InB3N4 (P-43m, no. 215), biaxially strained by +1.5% in the (001) plane
functional: PBEsol
bulk modulus: 259 GPa

AlN (Fm-3m, no. 225)
functional: PBEsol
bulk modulus: 262 GPa
experimental value: bulk modulus = 304 GPa (shock compression equation of state)

ordered YAs0.75P0.25 (Pm-3m, no. 221)
functional: PET-OMAD-S (machine-learned potential)
bulk modulus: 85 GPa

HgZn2SSe2 (I-4m2, no. 119)
functional: PET-OMAD-S (machine-learned potential)
bulk modulus: 62 GPa